Simulation summary

V$_5$W$_7$Os$_4$ in #3
functional: DFT (PBE)
volumetric mass density: 16.00 g/cm³
energy relative to the most stable decomposition products: 6 meV/atom
crystal binding energy relative to isolated atoms: 7.61 eV/atom
electronic density of states at the Fermi level N(E$_F$): 0.82 per eV per atom

Li$_2$SrSiS$_4$ in #121
functional: r2SCANh
magnetic moment: 0.0 μ_B/atom

Li$_2$CoOS in #51
functional: r2SCAN meta-GGA
V/N: 11 A^3/atom

NaMgSb in P4/nmm
functional: rev-vdW-DF2
magnetic moment: 0.0 μ_B/atom

RBBF in #155
functional: r2SCAN meta-GGA
E$_f$: -3.0 eV/atom

Ba$_2$Mg$_3$CdSb$_4$ in #21
functional: HSE06 hybrid DFT
calculated smallest direct gap: 0.95 eV

zinc-blende MgSe in F-43m
functional: DD-RSH-CAM with spin-orbit coupling
calculated E$_g$^dir − E$_g$ (DD-RSH-CAM): 0.00 eV

BeAuF5 in C2/c
functional: r2SCAN+rVV10
calculated band gap: 0.0 eV

RbScI$_3$ in #194
functional: HSE06 hybrid DFT
calculated band gap: 0.0 eV

CaBiO$_2$Br in #63
functional: r2SCAN+rVV10
calculated smallest direct gap: 4.18 eV

La$_7$CoN$_2$ in #164
functional: r2SCAN meta-GGA
volumetric mass density: 6.15 g/cm³
energy relative to the most stable decomposition products: 36 meV/atom
crystal binding energy relative to isolated atoms: 4.79 eV/atom
electronic density of states at the Fermi level N(E$_F$): 0.54 per eV per atom

Sr$_6$La$_2$NiC in #164
functional: r2SCAN meta-GGA
maximum magnetic moment on an individual atom: 0.39 Bohr magnetons
magnetic polarization J: 0.00 T
absolute spin polarisation at the Fermi level: 8 %

Rb$_2$LiGaF$_6$ in #187
functional: r2SCAN meta-GGA
E$_f$: -3.0 eV/atom

WF3 in Pnma
functional: r2SCAN+U+rVV10
maximum magnetic moment on an individual atom: 1.50 Bohr magnetons
magnetic polarization J: 0.00 T
ferromagnetic stabilization energy relative to the lowest competing magnetic order: -10 meV per magnetic atom

CaLaNiN$_2$ in #63
functional: r2SCAN meta-GGA
shear modulus G: 28 GPa
tensile modulus: 76 GPa

Fe$_5$GeTe$_2$ in #8
functional: r2SCAN+rVV10
E$_f$: 0.0 eV/atom

KFeBO$_4$ in #5
functional: r2SCAN+U
magnetic moment: 0.0 μ_B/atom

LiBeCl$_3$ in #9
functional: r2SCAN0
V/N: 21 A^3/atom

CsInGa2 in Imm2
functional: HSE06 hybrid DFT
calculated band gap: 0.4 eV

ScTiNi$_2$ in #225
functional: r2SCAN meta-GGA
V/N: 14 A^3/atom

RhAs3 in Im-3
functional: r2SCAN meta-GGA
V/N: 19 A^3/atom
measured: volume 18.86 Å³/atom (diffraction)

CrTi2O5 in P-1
functional: r2SCAN+U
magnetic moment: 0.0 μ_B/atom

Na3AuS2 in R-3c
functional: r2SCAN meta-GGA
magnetic moment: 0.0 μ_B/atom

BiSbCl$_6$ in #4
functional: r2SCAN+D4
V/N: 28 A^3/atom

FeCrTe in #216
functional: DFT (PBEsol)
maximum magnetic moment on an individual atom: 2.42 Bohr magnetons
magnetic polarization J: 0.49 T
absolute spin polarisation at the Fermi level: 100 %
ferromagnetic stabilization energy relative to the lowest competing magnetic order: 32 meV per magnetic atom

InTaCl$_6$ in #15
functional: r2SCAN+rVV10
E$_f$: -1.5 eV/atom

Rb$_3$CrO$_4$ in #4
functional: r2SCAN+U
mass of O$_2$ liberated in step 1 per unit mass of starting material: 2.7 %

Li$_5$Tl$_3$Br$_{12}$ in #2
functional: r2SCAN+rVV10
volumetric mass density: 5.05 g/cm³
crystal binding energy relative to isolated atoms: 2.82 eV/atom

Y$_3$Pt$_4$Si$_4$ in #115
functional: r2SCAN meta-GGA
magnetic moment: 0.0 μ_B/atom

Li$_3$Ca$_3$SbAs$_2$ in #189
functional: r2SCAN meta-GGA
E$_f$: -1.2 eV/atom

LiCrVO3 in C2
functional: HSE06 hybrid DFT
Heyd–Scuseria–Ernzerhof (HSE06) energy gap E$_g$: 2.67 eV

Cs$_2$AgAuS$_2$ in #51
functional: r2SCAN meta-GGA
volumetric mass density: 5.20 g/cm³
energy relative to the most stable decomposition products: 7 meV/atom
crystal binding energy relative to isolated atoms: 3.13 eV/atom